HSE12s gives the (100) surface of K-Au-Sn compound KAu3Sn3 [Pmmn] (film 7.0 angstroms in thickness) (remark: doubtful: the k-mesh, or the interpolation on it, may be too coarse) a D(E) averaged from about 0.2 eV below to about 0.2 eV above E_F of 0.299 states/eV per atom.
PBEsol+DMFT gives the (010) surface of Mn-Rh-Pd compound Mn6Rh5Pd [Cmmm] (film 6.4 angstroms in thickness) a calculated bandgap energy of 0.0 eV.
PET-OMat-S (machine-learned potential) predicts that HfTiSi [P-62m] has a lowest zone-center optical phonon frequency (negative if imaginary) of 107.2 1/cm.
r2SCAN+D3(BJ) predicts that HfTe3 (hafnium telluride) [P2_1/m] has a D(E) averaged from about 0.4 eV below to about 0.4 eV above E_F of 0.297 states/eV per atom.
HSE06 predicts that the Y-Ni-Sn compound YNiSn [P-62m] has a D(E) averaged from about 0.2 eV below to about 0.2 eV above E_F of 0.287 states/eV per atom.
TM gives Ta substituting for Ti in Fe2TiO5 [C2/c] (1 in 4) a calculated width of the largest electronic gap close to E_F of 0.845 eV and a calculated energy gap between occupied and unoccupied states of 0.000 eV. In the lab, undoped Fe2TiO5 (pseudobrookite, Cmcm) shows a band gap of 2.3 eV (single crystal, approximate value).
HSE06 predicts that the (100) surface of BaAgSF [P4/nmm] (film 16.8 angstroms in thickness) has a calculated minimum vertical band gap of 2.371 eV.
LDA predicts that Au3Sb2 [Ibam] has a calculated bandgap energy of 0.0 eV.
r2SCAN predicts that a neutral iron antisite on the nickel site (site 1 of 2) in Fe-Co-Ni compound FeCo8Ni3 [P-31m] (36-atom host supercell, chemical potentials taken from the elemental phases) has an energy of formation of 0.0 eV.
HSE06 gives a ruthenium atom occupying an iron lattice site in Ni-Fe compound Ni3Fe [P6_3/mmc] (1/6 substitution) a D(E) averaged from about 0.4 eV below to about 0.4 eV above E_F of 0.243 states/eV per atom, a spin polarization around the Fermi energy of -19.02 %, a total spin moment per cell of 32.26 Bohr magnetons and a largest atomic spin magnetic moment of 3.483 Bohr magnetons.
HSE06 predicts that Zr4Co7Ge3Si3 [R3m] has a D(E) averaged from about 0.4 eV below to about 0.4 eV above E_F of 0.436 states/eV per atom.
PET-MAD-S 1.6 (machine-learned potential) predicts that the Zn-Ir-Pd compound Zn5IrPd10 [Immm] has a bulk modulus of 151 GPa.
r2SCAN+SOC predicts that a tellurium atom occupying a phosphorus lattice site (6-fold site) in SrHfP2 (strontium hafnium phosphide) [R3m] (1/14 substitution) has a D(E) averaged from about 0.4 eV below to about 0.4 eV above E_F of 0.190 states/eV per atom.
MACE-MPA-0 (machine-learned potential) gives the (110) surface of Ba2Nb2O7 (barium niobium oxide) [C2/m] (film 18.6 angstroms in thickness) an E_surf of 0.5 J/m2.
HISS predicts that the (001) surface of YIr4Ge6 (yttrium iridium germanide) [I-42m] (film 8.9 angstroms in thickness) (remark: doubtful: it includes the strain energy of another functional's geometry) has an E_surf of 1.5 J/m2.
r2SCAN predicts that the (110) surface of Hf-Co-Ga compound Hf2Co4Ga3 [C2/m] (film 11.1 angstroms in thickness) (remark: doubtful: the cells may be in different spin or electronic states, so their differences needn't come from the stated change) has a D(E) averaged from about 0.2 eV below to about 0.2 eV above E_F of 0.371 states/eV per atom and a spin polarization around the Fermi energy of 20.82 %.
r2SCAN+SOC predicts that a bismuth atom occupying an antimony lattice site in In4GaP3Sb2 [F222] (1/6 substitution) (remark: doubtful: it includes the strain energy of another functional's geometry) has a substitution energy E_sub of 0.6 eV.
r2SCAN gives a germanium atom occupying an arsenic lattice site in Ti4AuAsN2 [P-6m2] (1/4 substitution) a D(E) averaged from about 0.4 eV below to about 0.4 eV above E_F of 0.519 states/eV per atom.
PBEsol predicts that La4Zn4Si3Ge [Imm2] has a D(E) averaged from about 0.4 eV below to about 0.4 eV above E_F of 0.616 states/eV per atom, a Voigt–Reuss–Hill shear modulus of 60.57 GPa, a VRH Young's modulus of 146.2 GPa, a highest Gamma-point phonon wavenumber of the calculated cell of 338.4 1/cm, an enthalpy of mixing ΔH_mix from the P63/mmc end members LaZnSi and LaZnGe of -0.088 meV per atom and a VRH Poisson's ratio of 0.207.
HSE06 predicts that the (110) surface of Ta-W-Mo compound Ta4W3Mo4 [C2/m] (film 8.9 angstroms in thickness) (remark: doubtful: it includes the strain energy of another functional's geometry) has an E_surf of 3.3 J/m2.
PET-OMat-S (machine-learned potential) gives a chromium atom occupying a molybdenum lattice site (next to 9 Mo, 2 Ta and 3 Ti) in Ti-Ta-Mo compound Ti3TaMo8 [Immm] (1/24 substitution) a substitution energy E_sub of 0.4 eV.
HSE12s predicts that a neutral Zn vacancy in Sc4Ni5Zn [P4/mmm] (40-atom cell) has a D(E) averaged from about 0.4 eV below to about 0.4 eV above E_F of 0.474 states/eV per atom.
rSCAN gives Ag3AsS3 [R3c] a calculated bandgap energy of 1.3 eV. Measurements on it find a band gap of 2.0 eV (approximate).
r2SCAN predicts that a neutral vanadium vacancy (site 1 of 3) in V-Rh compound V3Rh5 [Amm2] (in the rhodium-rich limit, using a cell of 32 atoms) has an energy of formation of 1.2 eV.
vdW-DF2 predicts that the (001) surface of Sr4RhPt [C2/c] (5.6 Å film) has a D(E) averaged from about 0.2 eV below to about 0.2 eV above E_F of 0.658 states/eV per atom.
PBEsol predicts that MgS (magnesium sulfide) [Cmc2_1] has a V/N of 23 Å³ per atom. Experiment gives MgS (Fm-3m) a volume of 17.61 Å³/atom (diffraction).
r2SCAN predicts that neutral oxygen at an interstitial site in BeLa3CrS7 (beryllium lanthanum chromium sulfide) [P6_3] (24-atom supercell) (remark: not the ground state) has a total spin moment per cell of 6 Bohr magnetons and a largest atomic spin magnetic moment of 2.864 Bohr magnetons.
HSE06 predicts that the (001) surface of BaAgI3 (barium silver iodide) [C2/m] (film 20.3 angstroms in thickness) has a calculated bandgap energy of 3.7 eV.
PBEsol gives Zr6SiGe5 [C2] a calculated bandgap energy of 0.0 eV.
PBEsol gives SrSi2 (strontium silicide) [P-3m1] a V/N of 23 Å³ per atom. In the lab, SrSi2 (P4132) shows a volume of 23.26 Å³/atom (diffraction).
PET-OMAD-S (machine-learned potential) gives the (10-10) surface of Y3ZnGa3Ge2 (yttrium zinc gallium germanide) [P-62m] (film 12.2 angstroms in thickness) an E_surf of 1.0 J/m2.
r2SCAN predicts that Cd2Hg4SeS5 [P1] has an enthalpy of mixing ΔH_mix from the Cc end members CdHg2Se3 and CdHg2S3 of 4.503 meV per atom.